| Compound | Symmetry | Case | lab value | Functional | Remark | Result |
|---|---|---|---|---|---|---|
| In2Te3 | - | sheet | - | PBEsol | - | density of states within about 0.2 eV of the Fermi energy 0.398 states/eV per atom |
| PtPdNi2Si4 | Pm | +2.25% uniaxial strain along [010], other dimensions held | - | r2SCAN | - | theoretical electronic band gap 0.00 eV |
| magnesium zinc oxide MgZn$_2$O$_3$ | P3m1 | -4.5% equibiaxial strain in (10$\bar{1}$0), other strain components zero | - | PBE | - | harmonic mean of the directional hole effective masses 0.831 m_e; strain energy E$_s$ 47.31 meV per atom; avg. in-plane stress (+ = tension) -14.49 GPa |
| NbSTe$_3$W | - | 2D sheet | - | PBEsol | doubtful | workfunction 4.84 eV |
| ruthenium molybdenum nitride RuMoN$_2$ | P$\bar{3}$m1 | - | - | PET-OMat-S (machine-learned potential) | without LO-TO splitting | maximum zone-center phonon frequency (no LO-TO splitting) 483 cm^-1 |
| RbSn₂AsBr₂ | No. 187 | +0.75% shear strain between [1-100] and [11-20] | - | HSE06 | doubtful: the step to a band edge, which was taken from another method's bands, may not hold here | theoretical electronic band gap 0.00 eV |
| gallium aluminum antimonide GaAl$_5$Sb$_6$ | Pm | - | - | PBEsol | - | atomic volume 29.2 Å³ per atom |
| barium hafnium zirconium oxide Ba$_3$HfZr$_2$O$_9$ | P4/mmm | at a pressure of 3 GPa | - | PBE | doubtful | harmonic mean of the directional hole effective masses 1.187 m_e |
| manganese telluride MnTe | P6$_3$/mmc | - | MnTe (Fm-3m): volume = 26.73 Å³/atom (diffraction) | PBEsol | - | atomic volume 21.1 Å³ per atom |
| Al$_2$BN$_3$ | - | 2D sheet, under an in-plane biaxial strain of -2% | - | PET-MAD-S 1.6 (machine-learned potential) | - | lowest zone-center optical phonon frequency (negative if imaginary) 101.9 cm^-1 |
| gallium nitride GaN | - | at a pressure of 8 GPa | GaN (2H, P63mc) at ambient pressure: a = 3.19, c = 5.18 Å; GaN (wurtzite, P63mc) at ambient pressure: density = 6.085 g/cm³ | PBEsol | - | lattice parameter a 3.140 Å; c-axis length 5.117 Å; density ρ 6.363 g/cc; average nearest-neighbor distance 1.920 Å; shortest Ga nearest-neighbour distance 1.920 Å; maximum distance from Ga to its first-shell neighbors 1.926 Å |
| Cu4GeSiO8 | I-4 | - | - | MACE-MPA-0 (machine-learned potential) | - | atomic volume 12.0 Å³ per atom |
| cubic Ag$_2$O | Pn$\bar{3}$m | - | band gap = 1.2 eV (approximate value) | MS2 | doubtful: so small a gap may close between the k-points | theoretical electronic band gap 0.06 eV |
| hafnium zirconium oxide HfZr$_3$O$_8$ | P$\bar{4}$2m | - | - | GW (G₀W₀@PBE) | - | theoretical direct band gap 5.820 eV |
| As$_2$Ga$_5$P$_3$ | R3m | -4.5% axial strain in the [1$\bar{1}$00] direction | - | GFN1-xTB (tight binding) | - | strain energy E$_s$ 14.07 meV per atom; tension-positive uniaxial stress -4.306 GPa |
| Ni3Fe | R-3m | +0.5% biaxial strain in the (11-20) plane | - | PBEsol | - | theoretical electronic band gap 0.00 eV |